DFT results

We ran hybrid DFT (HSE06) on tetragonal AgCd2InSe4 (I-4) and found that its calculated band gap is 1.15 eV.
When KOCN (Ima2) is calculated with DFT (r2SCAN), the density is 2.11 g/cm³ and the cohesive energy is 5.11 eV/atom.
We ran DFT (PBE) on orthorhombic Sc3Ni4Si4 (Immm) and found that its volume is 14.3 Å³ per atom.
When hexagonal TlScSe2 (P63/mmc) is calculated with r2SCAN+rVV10, the formation energy is -1.46 eV per atom.
When tetragonal GeVO4 (I41md) is calculated with DFT (PBE), the density is 5.24 g/cm³, the energy above competing phases is 34 meV/atom and the cohesive energy is 5.54 eV/atom.
We ran DFT (r2SCAN) on LuAlO3 (P63/mmc) and found that its electronic permittivity by r2SCAN is 3.59.
We ran DFT (r2SCAN) on monoclinic NiZrS2 (C2/m) and found that its net magnetic moment is 0.00 μB per atom.
When tetragonal Bi3O4Br (P4/mmm) is calculated with r2SCAN+rVV10, the density is 8.94 g/cm³ and the cohesive energy is 3.89 eV/atom.
When cubic LiAlCr4O8 (F-43m) is calculated with r2SCAN+U, the calculated band gap is 3.17 eV.
When CsCoTaTe4 (I-4) is calculated with DFT (r2SCAN), the volume is 38.3 Å³ per atom.
When KRuO3 (Pm-3m) is calculated with DFT (r2SCAN), the density is 5.35 g/cm³, the energy above competing phases is 50 meV/atom and the cohesive energy is 4.50 eV/atom.
When rhombohedral Ni2Se3S (R-3) is calculated with r2SCAN+rVV10, the density is 6.16 g/cm³ and the cohesive energy is 3.85 eV/atom.
When trigonal LiLu2CuTe4 (P3m1) is calculated with r2SCAN+rVV10, the net magnetic moment is 0.00 μB per atom.
We ran DFT (r2SCAN) on orthorhombic CsRbAu2O2 (Immm) and found that its formation energy is -0.94 eV per atom.
In experiments on YbTaO4 (C2/c), the volume is 11.89 Å³/atom (diffraction). We ran DFT (r2SCAN) on M-type ytterbium tantalate and found that its volume is 11.9 Å³ per atom.
Experiment gives RhGa (Pm-3m) a volume of 13.55 Å³/atom (diffraction). When B2 RhGa (Pm-3m) is calculated with DFT (PBE), the volume is 14.0 Å³ per atom.
When MnO (Fm-3m) is measured, the volume is 10.98 Å³/atom (diffraction). We ran r2SCAN+rVV10 on rock-salt MnO (Fm-3m) and found that its volume is 10.6 Å³ per atom.
When tetragonal PbAl2S4 (I422) (no spin) is calculated with r2SCAN+rVV10, the calculated least direct gap is 2.79 eV.
We ran PBE0 on triclinic Na2CO2(C2O4) (P-1) and found that its calculated least direct gap is 6.23 eV, its density is 2.10 g/cm³ and its energy above competing phases is 54 meV/atom.
When cubic Hg4SeF6 (Fd-3m) is calculated with DD-r2SCANH with spin-orbit coupling, the calculated band gap is 2.93 eV.
We ran HSEsol on orthorhombic silver indium sulfide (AgInS2) (Pna21) and found that its net magnetic moment is 0.00 μB per atom.
We ran DFT (r2SCAN) on tetragonal BaCo2Ga2 (I4/mmm) and found that its largest atomic moment is 1.41 μB, its magnetisation is 0.00 T, its size of the spin polarisation at Fermi level is 0.0 % and its lead of parallel spins over the best other order is -56.8 meV per magnetic atom.
We ran DFT (r2SCAN) on Cu2ZnB2S5 (C2221) and found that its volume is 15.1 Å³ per atom.
When tetragonal Ti3O4 (I4/mmm) is calculated with DFT (r2SCAN), the volume is 9.9 Å³ per atom.